Simulation summary

[MS0] GaAlPSb (No. 115), at 3 GPa: atomic volume = 23.6 Å³ per atom
[DFT (PBEsol)] Fe₂Zn₂OS₃ (No. 21): atomic volume = 15.7 Å³ per atom
[MACE-MPA-0 (machine-learned potential)] CaAu₂ (No. 74): atomic volume = 23.0 Å³ per atom; vs measured: volume = 21.88 Å³/atom (diffraction)
[DFT (PBEsol)] Hg₈SSe₇ (No. 156): atomic volume = 28.4 Å³ per atom
[r²SCAN+D3(BJ)-ATM] Al4SiC4 (P63mc): atomic volume = 11.1 Å³ per atom; vs measured: volume = 11.20 Å³/atom (298 K, diffraction)
[DFT-LDA] aluminium(II) oxide (No. 71): atomic volume = 12.3 Å³ per atom
[r²SCAN+D3(BJ)-ATM] tin(IV) oxide (No. 62): atomic volume = 11.5 Å³ per atom; vs measured: SnO2 (P42/mnm): volume = 11.91 Å³/atom (diffraction)
[HSE06 hybrid DFT] ScHfGe4 (Pm): atomic volume = 18.0 Å³ per atom
[DFT (PBEsol)] YRhZn (Cmcm): atomic volume = 18.3 Å³ per atom
[GFN1-xTB (tight binding)] Ga₄AlP₃As₂ (No. 160): atomic volume = 22.7 Å³ per atom
[DFT (PBEsol)] CuSn (P6/mmm): atomic volume = 18.8 Å³ per atom; vs measured: CuSn (P63/mmc): volume = 19.33 Å³/atom (diffraction)
[r2SCAN meta-GGA] wurtzite cadmium(II) selenide (No. 186), +1% uniaxial strain along [1-100]: atomic volume = 29.0 Å³ per atom; vs measured: unstrained CdSe (P63mc): volume = 28.05 Å³/atom (diffraction)